Computed values

| crystal | space group | system | functional | remark | result | measured |
|---|---|---|---|---|---|---|
| Co2Al | P-3m1 | - | DFT (r2SCAN) | - | density of states within about 0.4 eV of the Fermi level 0.604 states/eV per atom; spin polarisation near the Fermi level -43.38 %; largest spin moment on one atom 2.177 μB | - |
| NbO$_4$Zr | No. 115 | biaxially strained by -2.4% in the (001) plane | DFT-PBEsol | doubtful | density of states within about 0.4 eV of the Fermi level 0.528 states/eV per atom | - |
| AuSn$_2$ | No. 225 | neutral Sn self-interstitial (Sn$_\text{i}$), 24-atom simulation cell | BLYP | - | density of states within about 0.4 eV of the Fermi level 0.475 states/eV per atom | - |
| InO$_3$Ti | No. 161 | - | RPBE | - | density of states within about 0.4 eV of the Fermi level 0.478 states/eV per atom; spin polarisation near the Fermi level 60.54 %; largest spin moment on one atom 0.606 μB | - |
| CuInPt$_2$ | No. 123 | substitutional Sn on the In site (Sn$_\text{In}$), x_Sn = 25% | LAK | - | density of states within about 0.4 eV of the Fermi level 0.249 states/eV per atom | - |
| Pt2CuAl6 | P-3m1 | neutral Cu interstitial, 36-atom cell | DFT (r2SCAN) | doubtful | density of states within about 0.4 eV of the Fermi level 0.294 states/eV per atom | - |
| NiFe | Fmmm | neutral Ni vacancy (next to 6 Fe and 6 Ni), 32-atom cell | DFT (r2SCAN) | - | density of states within about 0.4 eV of the Fermi level 0.732 states/eV per atom; spin polarisation near the Fermi level -62.38 %; net spin moment of the cell 54.8 μB; largest spin moment on one atom 2.984 μB | - |
| Al$_2$C$_4$Mo$_3$Ta$_3$ | No. 156 | substitutional Si on the Al site (Si$_\text{Al}$) (site 1 of 2), x_Si = 25% | DFT-PBEsol | - | density of states within about 0.4 eV of the Fermi level 0.508 states/eV per atom | - |
| MoWO4 | Pc | - | DFT (r2SCAN) | - | density of states within about 0.4 eV of the Fermi level 0.204 states/eV per atom | - |
| Ga5N2P2As | R3m | Mg substituting for Ga (site 4 of 5), 6.67% Mg | DFT-PBE | - | density of states within about 0.4 eV of the Fermi level 0.105 states/eV per atom | - |
| GeSi$_3$ | No. 166 | neutral antisite Si on the Ge sublattice (Si$_\text{Ge}$), 32-atom simulation cell | GFN1-xTB (tight binding) | - | density of states within about 0.4 eV of the Fermi level 0.720 states/eV per atom | - |
| As$_2$Ca$_3$Hg$_3$P | No. 174 | - | DFT-PBE | - | density of states within about 0.4 eV of the Fermi level 0.388 states/eV per atom | - |
| B2 FeTi | - | - | DFT (r2SCAN) | - | density of states within about 0.4 eV of the Fermi level 0.260 states/eV per atom; shear modulus (Hill average) 113.5 GPa; Young's modulus (Hill average) 287.5 GPa; elastic constant C11 420.6 GPa; elastic constant C12 97.25 GPa; elastic constant C44 89.29 GPa | C11 310 GPa (B2 (CsCl type), ultrasonic resonance and velocity), C12 86 GPa (B2 (CsCl type), ultrasonic resonance and velocity), C44 74.9 GPa (B2 (CsCl type), ultrasonic resonance and velocity) |
| NbSe$_4$W | No. 187 | neutral H interstitial (H$_\text{i}$), 24-atom simulation cell | DFT (r2SCAN) | - | density of states within about 0.4 eV of the Fermi level 0.287 states/eV per atom | - |
| CHf$_2$N$_2$Ti | No. 156 | substitutional Cl on the C site (Cl$_\text{C}$), 1 out of 4 | MS2 | - | density of states within about 0.4 eV of the Fermi level 0.328 states/eV per atom | - |
| Pt2GeSi | P21/m | - | DFT-PBE | - | density of states within about 0.4 eV of the Fermi level 0.281 states/eV per atom | - |
| KP$_4$Sc$_3$V | No. 215 | neutral vanadium-site vacancy (v$_\text{V}$), 36-atom simulation cell | DFT (LDA) | doubtful | density of states within about 0.4 eV of the Fermi level 0.670 states/eV per atom | - |
| Ni4GeSi3 | Pmm2 | As substituting for Si (next to 6 Ni and 4 Si), 16.7% As | DFT (LDA) | - | density of states within about 0.4 eV of the Fermi level 0.378 states/eV per atom | - |
| In2CO | R3m | - | r2SCAN+D3(BJ)-ATM | - | density of states within about 0.4 eV of the Fermi level 0.162 states/eV per atom | - |
| Co$_2$Ni$_4$Pd | No. 12 | - | DFT-PBEsol | - | density of states within about 0.4 eV of the Fermi level 1.352 states/eV per atom; spin polarisation near the Fermi level -69.06 %; largest spin moment on one atom 1.843 μB | - |
| MgCu2-type W$_2$Zr | - | - | DFT-PBE | - | density of states within about 0.4 eV of the Fermi level 0.493 states/eV per atom | - |
| beta-MnO$_2$ | No. 136 | neutral O-site vacancy (V$_\text{O}$), 24-atom simulation cell | DFT-PBEsol | - | density of states within about 0.4 eV of the Fermi level 0.319 states/eV per atom; spin polarisation near the Fermi level -5.11 %; net spin moment of the cell 0.149 μB; largest spin moment on one atom 2.640 μB | - |
| P | No. 64 | - | PBE+D3(BJ) | - | density of states within about 0.4 eV of the Fermi level 0.076 states/eV per atom | - |
| CaC2-type C$_2$La | - | substitutional B on the C site (B$_\text{C}$), 1 out of 16 | DFT-PBEsol | - | density of states within about 0.4 eV of the Fermi level 0.312 states/eV per atom | - |